Calculated properties

GGA-PBEsol predicts that Sr$_{2}$Mn$_{2}$O$_{5}$ (Pbam, orthorhombic) (under biaxial strain of -0.75% in the (010) plane) (remark: not the ground state) has a highest spin moment of any atom of 3.433 μB, a strain energy of 1.097 meV atom⁻¹ and a direction-averaged in-plane stress σ$_{ip}$ (positive for tension) of -1.787 GPa. Experiment gives unstrained Sr2Mn2O5 (Pbam) an ordered moment of 3.44 μB (for Mn, 20 K, neutron powder diffraction).

HSE03 predicts that SiVN$_{2}$F$_{2}$ (Pm, monoclinic) has a highest spin moment of any atom of 0.744 μB.

rev-vdW-DF2 predicts that super-tetragonal BiFeO$_{3}$ has a highest spin moment of any atom of 3.658 μB. In the lab, BiFeO3 (perovskite, R3c) shows an ordered moment of 3.7 μB (for Fe, neutron diffraction).

GGA-PBEsol gives CeLaCo2Si2 (P4mm) a highest spin moment of any atom of 0.473 μB.